DFT results

We ran DFT (PBEsol) on tetragonal N2Rb (I4/mmm, No. 139) (at the lattice parameters of CsN2) and found that its N(E) within ~0.2 eV of E_F is 0.806 states/eV per atom and its average electron speed at the Fermi level is 2.781 10⁵ m/s.
We ran DFT-LDA on rhombohedral CrO3Ti (R-3, No. 148) and found that its N(E) within ~0.2 eV of E_F is 0.373 states/eV per atom, its spin polarization near the Fermi level is 19.53 % and its highest spin moment of any atom is 1.995 Bohr magnetons.
We ran rSCAN on rhombohedral AgAl (R-3m, No. 166) ((0001)-plane biaxial strain: +2.4%) and found that its N(E) within ~0.2 eV of E_F is 0.328 states/eV per atom and its average electron speed at the Fermi level is 10.70 10⁵ m/s.
We ran WC on Ni (Fm-3m) and found that its N(E) within ~0.2 eV of E_F is 1.611 states/eV per atom, its average electron speed at the Fermi level is 2.930 10⁵ m/s, its spin polarization near the Fermi level is -78.94 % and its highest spin moment of any atom is 0.668 Bohr magnetons. In experiments on Ni (Fm-3m), the ordered moment is 0.6 μB (for Ni, reduced to saturation at 0 K).
We ran DFT (PBEsol) on cubic SRO (Pm-3m, No. 221) and found that its N(E) within ~0.2 eV of E_F is 0.593 states/eV per atom, its spin polarization near the Fermi level is 8.35 % and its highest spin moment of any atom is 0.982 Bohr magnetons. Experimentally, SrRuO3 (Pnma) has an ordered moment of 1.4 μB (for Ru, at a low temperature, by neutron diffraction, on a powder).
When MnSb (P63/mmc) is calculated with revTPSS, the N(E) within ~0.2 eV of E_F is 0.570 states/eV per atom, the spin polarization near the Fermi level is -17.71 % and the highest spin moment of any atom is 3.125 Bohr magnetons. When it is measured, the ordered moment is 3.3 μB (powder, for Mn, 293 K, form factor extrapolated to H = 0, neutron diffraction).
When rock-salt zirconium carbide (Fm-3m, No. 225) is calculated with DFT (PBEsol), the N(E) within ~0.2 eV of E_F is 0.153 states/eV per atom, the average electron speed at the Fermi level is 5.634 10⁵ m/s, the polycrystalline shear modulus in the Voigt-Reuss-Hill approximation is 171.9 GPa, the modulus of elasticity (Hill average) is 415.2 GPa, the elastic tensor component C11 is 499.4 GPa and the elastic tensor component C12 is 105.1 GPa. In the lab, it shows a shear modulus of 170 GPa (cubic, 293 K, polycrystal average from single-crystal data), a Young's modulus of 400 GPa (B1), a C11 of 472 GPa (cubic, single crystal, 298 K) and a C12 of 98.7 GPa (cubic, single crystal, 298 K).
When a 2D slab of SSeSn2Te4Zr is calculated with DFT (PBE), the N(E) within ~0.2 eV of E_F is 0.284 states/eV per atom.
When tetragonal FeNiPt2 (P4/mmm, No. 123) (at 3 GPa) is calculated with r2SCAN meta-GGA, the N(E) within ~0.2 eV of E_F is 0.572 states/eV per atom, the average electron speed at the Fermi level is 4.358 10⁵ m/s, the spin polarization near the Fermi level is -53.58 % and the highest spin moment of any atom is 3.448 Bohr magnetons.
When CeAl4 (I4/mmm) is calculated with DFT-LDA, the N(E) within ~0.2 eV of E_F is 1.530 states/eV per atom, the spin polarization near the Fermi level is 44.47 % and the highest spin moment of any atom is 0.485 Bohr magnetons.
When rhombohedral ordered Ga0.5Al0.5 (R-3m, No. 166) is calculated with DFT-LDA, the N(E) within ~0.2 eV of E_F is 0.383 states/eV per atom.
When hexagonal Cu2MgO4Zr (P-6m2, No. 187) is calculated with DFT (PBE) (remark: doubtful), the N(E) within ~0.2 eV of E_F is 0.480 states/eV per atom.
We ran DFT (PBE) on epsilon-iron ((10-10)-plane biaxial strain: +2.25%) (remark: doubtful) and found that its N(E) within ~0.2 eV of E_F is 1.369 states/eV per atom, its average electron speed at the Fermi level is 3.418 10⁵ m/s, its strain energy per atom is 18.39 meV/atom and its mean in-plane normal stress in the tension-positive convention is 12.55 GPa.
When tetragonal CoFeN2 (P-4m2, No. 115) ((001)-plane biaxial strain: +2.4%) is calculated with DFT (PBE), the N(E) within ~0.2 eV of E_F is 0.673 states/eV per atom, the average electron speed at the Fermi level is 3.283 10⁵ m/s, the strain energy per atom is 9.403 meV/atom and the mean in-plane normal stress in the tension-positive convention is 6.172 GPa.
When MnP-type platinum monogermanide is calculated with DFT (PBEsol), the N(E) within ~0.2 eV of E_F is 0.267 states/eV per atom.
We ran WC on Pd3Al (Pm-3m) (on the lattice of Ni3Al) and found that its N(E) within ~0.2 eV of E_F is 0.595 states/eV per atom and its average electron speed at the Fermi level is 4.547 10⁵ m/s.
We ran LAK on orthorhombic CoPtRuSi6 (Imm2, No. 44) ((100)-plane biaxial strain: -0.75%) and found that its N(E) within ~0.2 eV of E_F is 0.175 states/eV per atom, its strain energy per atom is 1.709 meV/atom and its mean in-plane normal stress in the tension-positive convention is -2.395 GPa.
We ran DFT (PBEsol) on monoclinic ordered Ta0.5Nb1.5Se3 (Pm, No. 6) ((001)-plane biaxial strain: -1%) and found that its N(E) within ~0.2 eV of E_F is 0.414 states/eV per atom, its strain energy per atom is 2.115 meV/atom and its mean in-plane normal stress in the tension-positive convention is -1.553 GPa.
When AuAg2Sn (Ama2) is calculated with TPSS, the N(E) within ~0.2 eV of E_F is 0.267 states/eV per atom.
We ran rev-vdW-DF2 on tetragonal ordered CuSe0.25Te0.75 (P4mm, No. 99) and found that its N(E) within ~0.2 eV of E_F is 0.546 states/eV per atom.
When SnGe (P63/mmc) is calculated with WC, the N(E) within ~0.2 eV of E_F is 0.512 states/eV per atom and the average electron speed at the Fermi level is 9.823 10⁵ m/s.
We ran PBE+D3 on rhombohedral AlAuI4 (R-3m, No. 166) (at 1 GPa) and found that its N(E) within ~0.2 eV of E_F is 0.867 states/eV per atom.
When monoclinic GePdPt3Si3 (Pm, No. 6) ((100)-plane biaxial strain: +4.5%) is calculated with r2SCAN meta-GGA, the N(E) within ~0.2 eV of E_F is 0.320 states/eV per atom.
We ran DFT (PBEsol) on PbSiGe2 (P3m1) (on the lattice of SnSiGe2) and found that its N(E) within ~0.2 eV of E_F is 0.196 states/eV per atom.